First-principles data

* brownmillerite Sr2Fe2O5 [Ima2]: r²SCAN+U volume per atom 14 Å³/atom; vs experiment: volume 13.57 Å³/atom (diffraction)
* C1 Y1 [Cc]: r²SCAN+rVV10 volume per atom 17 Å³/atom
* Sb1 Se2 [P-3m1], ISPIN = 1: r²SCAN+rVV10 volume per atom 27 Å³/atom
* RaZrO3 [Pm-3m]: r2SCAN volume per atom 15 Å³/atom
* Ir1 Pt1 S5 Zr1 [P2/m], ISPIN = 1: r²SCAN+rVV10 volume per atom 20 Å³/atom
* La1 Pd2 Ti4 [P42/mnm]: r2SCAN volume per atom 20 Å³/atom
* F4 Fe1 Li2 [C2/m]: r²SCAN+U volume per atom 11 Å³/atom
* Co13 Fe2 [P-1]: r2SCAN volume per atom 11 Å³/atom
* Be13C5N2 [P-3m1]: r2SCAN volume per atom 7 Å³/atom
* Ca4 Ni1 O5 [Pmn21]: r²SCAN+U volume per atom 13 Å³/atom
* Sr5CoP4 [C2/m]: r2SCAN volume per atom 29 Å³/atom
* Ba1 Sb2 V2 [I4/mmm]: r2SCAN volume per atom 28 Å³/atom
* Cs9 O21 Os4 [P1]: r2SCAN volume per atom 23 Å³/atom
* Heusler Co2MnGa [Fm-3m]: r2SCAN volume per atom 11 Å³/atom
* Ti7TaFe8 [Pm-3m]: r2SCAN volume per atom 13 Å³/atom
* Cd1 Ru3 W3 [Pbcm]: r2SCAN volume per atom 16 Å³/atom
* C2 O5 Zr1 [P-1]: r²SCAN+rVV10 volume per atom 13 Å³/atom
* Mo3C2H [P-6m2]: r2SCAN volume per atom 10 Å³/atom
* Mg3 O5 Pt1 [Pmn21], ISPIN = 1: r2SCAN volume per atom 10 Å³/atom
* Mg1 Mo1 O1 [P4/nmm]: r2SCAN volume per atom 12 Å³/atom
* C1 Fe4 [I4/mmm]: r2SCAN volume per atom 11 Å³/atom
* Os2HfGe [Fm-3m]: r²SCAN+rVV10 volume per atom 15 Å³/atom
* Ge3 Sb2 Zn1 [Pmma]: r²SCAN+rVV10 volume per atom 26 Å³/atom
* Hf2GeN4 [R-3]: r2SCAN volume per atom 14 Å³/atom